First-principles data

| Formula | Symmetry | System | Functional | Result | experimental value |
|---|---|---|---|---|---|
| K2Mg(TeO3)2 | R-3m | - | r2SCAN | ρ 4.11 g cm⁻³; formation energy with respect to competing phases 33 meV per atom; cohesion energy 4.00 eV per atom | - |
| sodium ferrite | Fd-3m, #227 | - | r²SCAN+U | electron band mass 2.44 m0 | - |
| Hf3Ni3Sb4 | I-43d | compare: mixture | PBE against the same mixture | PBE decomposition energy Ed (compound minus competing-phase mixture) 18 meV per atom | - |
| strontium thioaluminate | I422, #97 | - | HSE06 | theoretical Eg^dir 5.00 eV | - |
| LiCaN | Pnma, #62 | - | HSE06 | theoretical Eg^dir 2.40 eV | - |
| Zr3Cu4Ge2 | P-62m, #189 | - | PBEsol, fully quasi-harmonic | mean linear thermal expansion coefficient at room temperature (full QHA, PBEsol) 11.0 ppm/°C | - |
| K3Pd2AuH7 | Pmmm | compare: mixture | BEEF-vdW | E_f (BEEF-vdW) -0.154 eV per atom; BEEF-vdW ensemble spread in E_form 0.107 eV per atom; spread in the energy relative to the mixture of competing phases 43 meV per atom; proportion of ensemble members predicting it to be more stable than the competing-phase mixture 7 % | - |
| LiSbS2 | Fdd2, #43 | - | r2SCAN | net magnetic moment μ 0.0 μB/atom | - |
| CsHgBr3 | P3121, #152 | - | HSE06 | theoretical energy band gap 2.1 eV | CsHgBr3 (trigonal noncentrosymmetric, P32): band gap = 3.0 eV (powder, UV-vis diffuse reflectance) |
| TlPaOBr4 | C2/m, #12 | - | r²SCAN+rVV10 | highest zone-centre vibrational wavenumber excluding the longitudinal-optical (LO) shift 425 cm-1; frequency of the most intense Raman mode in the 120–400 cm⁻¹ range 193 cm-1; Raman scattering efficiency of the strongest peak in the 120–400 cm⁻¹ range 597.7 10⁻⁹ per cm and steradian; differential Raman cross-section per unit volume summed over all non-LO lines between 120 and 400 cm⁻¹ 599.6 10⁻⁹ per cm and steradian; integrated intensity of the strongest Raman peak between 120 and 400 cm⁻¹ relative to the whole spectrum 36 % | - |
| CsC2O2 | C2/m, #12 | - | r²SCAN+rVV10 | ρ 3.54 g cm⁻³; formation energy with respect to competing phases 233 meV per atom; cohesion energy 5.52 eV per atom | - |
| PbNb2CCl2 | P-3m1 | - | r²SCAN+rVV10 | E_form -1.0 eV per atom | - |